antifluorite Na2S (Fm-3m, no. 225), at a pressure of 2 GPa by GW (G0W0@PBE) → calculated minimum direct energy gap 4.475 eV
B2 RuAl (Pm-3m, no. 221), at a pressure of 10 GPa by WC → volume 12.8 Å^3/atom; vs measured: RuAl (Pm-3m) at ambient pressure: volume = 13.39 Å³/atom (diffraction)